At the r2SCAN+U level, LiNiAsO4 in Imma shows a max. atomic moment of 1.70 μB, a spontaneous magnetization of 0.00 T and an energy of the lowest non-ferromagnetic order relative to the ferromagnetic state of -11 meV per magnetic atom.
According to r2SCAN's bands fitted to HSE06's (with spin-orbit coupling), CsLa2ZnTe4I in I4/mcm (temperature: 900, bands: hse06, doping: 19) has a HSE06+SOC band gap of the bands used (negative for band overlap) of 1.23 eV.
At the a learned potential, quasi-harmonic to first order, on a structure that the potential relaxed and DFT didn't level, AlSb shows an axial thermal expansivity (1/c)(dc/dT) at room temperature from an ML potential of 4.3 ×10⁻⁶ K⁻¹. In the lab, it shows a linear thermal expansion coefficient of 4.2 10⁻⁶/K (300 K).
At the r2SCAN level, LaSn3As4 in R-3m shows a theoretical density of 6.48 g cm⁻³, a signed distance to the hull of all other phases (positive above) of 113 meV per atom, an E_coh of 3.53 eV atom⁻¹ and a DOS(E_F) of 0.61 per eV per atom.